Calculated properties

Ca2La2NiO6(O2) (P21/c)
functional: DFT-r2SCAN
formation energy per atom: -2.7 eV atom⁻¹

KCu<sub>3</sub>Zr<sub>2</sub>O<sub>6</sub> (C2/m, no. 12)
functional: DFT-r2SCAN
shear modulus G: 37 GPa
Young's modulus: 102 GPa

NbRh3Ga2 (P4/mmm)
functional: DFT-r2SCAN
magnetic moment: 0.0 μB per atom

Li<sub>2</sub>SrCdAs<sub>2</sub> (P3m1, no. 156)
functional: r2SCAN+rVV10
ρ<sub>calc</sub>: 4.79 g/cm³
signed distance to the hull of all other phases (positive above): -15 meV atom⁻¹
cohesion energy: 3.03 eV atom⁻¹

YMoB<sub>4</sub> (Pbam, no. 55)
functional: DFT-HSE06
computed smallest direct band-gap energy E<sub>g</sub>,dir: 0.64 eV
computed band gap including spin-orbit coupling: 0.52 eV
measured: band gap 0.28 eV (resistivity vs temperature)

Al<sub>3</sub>VN<sub>4</sub> (P6<sub>3</sub>/mmc, no. 194)
functional: DFT-r2SCAN
incompressibility: 293 GPa

Ba<sub>5</sub>Zn<sub>2</sub>(BO<sub>3</sub>)<sub>4</sub>F<sub>2</sub> (C2/c, no. 15)
functional: DFT-r2SCAN
magnetic moment: 0.0 μB per atom

GaSn<sub>2</sub>Bi (114) surface (I-42d, no. 122)
functional: RPBE
γ<sub>surf</sub>: 0.3 J m⁻²

Al<sub>5</sub>O<sub>6</sub>(AsO<sub>4</sub>) (P-1, no. 2)
functional: DFT-r2SCAN
volume: 10 Å³ per atom

Mn2YSi2 (I4/mmm), (103) slab
functional: DFT-r2SCAN
remark: on (103), next to Mn
energy barrier for dissociating gaseous NH<sub>3</sub> on the surface (r²SCAN): 0.46 eV
energy barrier for NH<sub>3</sub> dissociation from the molecularly adsorbed state (r²SCAN): 1.42 eV
r2SCAN transition-state energy for NH<sub>3</sub> dissociation: 0.46 eV

CsRbLiGaAs2 (C2/m)
functional: HSE06+D3
magnetic moment: 0.0 μB per atom

cubic PTO
functional: r2SCAN+rVV10
volume: 12 Å³ per atom
measured: PbTiO3 (P4mm): volume 12.63 Å³/atom (diffraction)